Simulation summary

When Ba$_{5}$O$_{15}$Ta$_{4}$ (No. 164) (under uniaxial strain of +1.6% in the [1$\bar{1}$00] direction, other dimensions fixed) is calculated with HSE06, the lowest optical phonon at the zone centre (negative if imaginary) is 51.18 cm⁻¹. We ran PBEsol on CoH$_{6}$Y (No. 166) and found that its formation energy is -0.44 eV per atom. We ran HISS on ScCo2Si2 (I4/mmm) and found that its density of states within about 0.2 eV of the Fermi level is 0.217 states/eV per atom. When monoclinic BaCO$_{3}$ is calculated with MACE-MPA-0 (machine-learned potential), the volume is 16.6 Å³ per atom. Experiment gives BaCO3 (Pnma) a volume of 15.19 Å³/atom (diffraction).